Formula; Space group; System; lab value; Method; Remark; ΔHf [eV atom⁻¹]
Ge1 Pt2 Si1; P4/nmm; -; -; LDA; -; -0.55
In2Al3As3Sb2; Imm2; -; -; r2SCAN; -; -0.38
Ga4 Y1; P2₁/m; -; -; r2SCAN; -; -0.48
PtPd2Sn; P4/mmm; -; -; PBEsol; -; -0.51
Mg2 Pb2 S1 Se3; P3m1; -; -; LDA; doubtful: it includes the strain energy of another functional's geometry; -0.77
Ag1 Au1 Li1 Ta1 Te4; P222; -; -; PBEsol; -; -0.31
Cd1 Hg3 S3 Se1; Amm2; -; -; LAK; -; -0.27
Nb1 Ni3; R3̄m; -; Nb1 Ni3 (Pmmn): formation enthalpy = -130 kJ/mol, or -0.33 eV per atom (give or take 0.049, by calorimetry); OFR2; doubtful: it includes the strain energy of another functional's geometry; -0.27
Ag1 Au1 In2 Ni1; P3m1; -; -; PBEsol; -; -0.07
Ru2 Te1; P6₃/mmc; -; -; LDA; doubtful: it includes the strain energy of another functional's geometry; 0.40
Cu2 Mg1 Se4 Ti1; I4̄; -; -; MACE-MPA-0 (machine-learned potential); -; -0.72
Al1 Li1 Pd1 Zr1; P4̄3m; -; -; r2SCAN+rVV10; doubtful: it includes the strain energy of another functional's geometry; -0.53
Bi2 Ge2 Te5; P1; ordering with P1 symmetry, 56% of pairs unlike; Bi2 Ge2 Te5 (P-3m1): formation enthalpy = -210 kJ/mol (powder, 298 K, EMF of concentration cells); HSE06; -; -0.11
Li8 Sn1; I4/mmm; -; -; optB88-vdW; doubtful: it includes the strain energy of another functional's geometry; -0.18
Co2 Ge4 Hf3; C2/m; -; -; RPA@r2SCAN; doubtful: it includes the strain energy of another functional's geometry; -0.49
Co3 Hf2 Ni4; C2/m; -; -; PET-OMat-S (machine-learned potential); -; -0.41
CdIn7; Fm-3m; -; -; AM05; doubtful: it includes the strain energy of another functional's geometry; 0.01
Al1 Cr1 Fe2; F4̄3m; -; -; r2SCAN; -; 0.03
Ag2 Se3 Si1; P2₁/c; -; -; r2SCAN; -; -0.33
Ag4 F2 Se1; I4/mmm; -; -; SevenNet-l3i5 (machine-learned potential); -; -0.52
As1 Rh6 Sn3 Sr1; P6̄m2; -; -; PET-OMAD-S (machine-learned potential); -; -0.54
Ba1 Ge2 Mg2; I4/mmm; -; -; HSE06; doubtful: it includes the strain energy of another functional's geometry; -0.52
Pd1 Sb3 Sc2; P4̄m2; -; -; r2SCAN-L; -; -0.63
Nb2 Re1 Se8 W1; Pmm2; -; -; r2SCAN+D3(BJ); -; -0.78
BeNa2GeO4; I-4; -; -; PBEsol; -; -2.06
Co1 Hf1 Ir1 Sc1; F4̄3m; -; -; vdW-DF; doubtful: it includes the strain energy of another functional's geometry; -0.76
Ga2 Li2 S1 Se3; Fmm2; -; -; PBEsol; -; -0.81
Ge1 Ru4 Si1; Pmn2₁; -; -; PBEsol; -; -0.27
Ba2 Pd1 Te1; R3̄m; -; -; MACE-MPA-0 (machine-learned potential); -; -1.06
Hf1 Mo4 N2 Si1; P6̄m2; -; -; vdW-DF3-opt2; -; -0.22
Al1 Ga1 Ni1 Pt2 Ti1; Pmm2; ordering with Pmm2 symmetry, 50% of pairs unlike; -; optPBE-vdW; doubtful: it includes the strain energy of another functional's geometry; -0.65
NaLiCoS2; Cm; -; -; PBEsol; -; -0.79